Compound; Symmetry; measured; Theory; V/N [A^3/atom]
Sr₃Ru₂O₇; I4/mmm, tetragonal; volume 12.96 Å³/atom (diffraction); r2SCAN; 13